First-principles data

We ran r2SCAN+rVV10 on chalcopyrite ZnSnP2 (I-42d, tetragonal) and found that its volume is 22 Å³/atom.
When C15 LaRh2 (Fd-3m, cubic) is calculated with PET-OMat (a learned potential that was trained on PBE), at its own relaxed structure and not DFT's, the formation energy is -0.7 eV/atom.
When spinel HgCr2S4 is calculated with AM05 (remark: the same as without the splitting, since it is a metal in AM05), the highest phonon at Γ with LO-TO splitting is 370 cm⁻¹.
When ZrO2 (P42/nmc, tetragonal) is calculated with r²SCAN, the electronic permittivity is 5.07. As measured, it has an electronic permittivity of 4.9 (tetragonal, orientation average).
When Mn15Si26 (I-42d, tetragonal) is calculated with rVV10, the spin moment of Mn is 0.08 μB.
When spinel NiCr2O4 (Fd-3m, cubic) is calculated with B3LYP, the isotropic shear modulus is 65.5 GPa, the isotropic Young's modulus is 176 GPa, the isotropic Poisson's ratio is 0.343, the elastic constant C11 is 247 GPa, the elastic constant C12 is 156 GPa and the elastic constant C13 is 156 GPa. In experiments on NiCr2O4 (Fd-3m), the C11 is 252 GPa (spinel) and the C12 is 140 GPa (spinel).
We ran vdW-DF3-opt2 on Ca10Ge16B6O51 (Pba2) and found that its computed band gap is 3.0 eV.
When PrRu4P12 (Im-3, cubic) is calculated with GGA-PBEsol, the formation energy is -0.8 eV/atom.
When fluorite-type PrH2 is calculated with optB88-vdW, the volume is 14 Å³/atom. In experiments on it, the volume is 13.80 Å³/atom (diffraction).
We ran MS2 on zinc-blende ZnSe (F-43m) and found that its elastic constant C33 is 90.7 GPa, its elastic constant C44 is 40.3 GPa and its elastic constant C66 is 40.3 GPa. In the lab, ZnSe (F-43m) shows a C44 of 44.05 GPa (single crystal).
We ran HSE06+D3 on chalcopyrite CuAlSe2 (I-42d, tetragonal) and found that its computed least direct gap is 2.48 eV. When CuAlSe2 (I-42d) is measured, the band gap is 2.65 eV (chalcopyrite, 110 K).
We ran PET-OMATPES (a learned potential that was trained on r2SCAN), at its own relaxed structure and not DFT's on hexagonal MnAs and found that its volume is 17 Å³/atom. Experiment gives MnAs (Pnma) a volume of 16.73 Å³/atom (diffraction).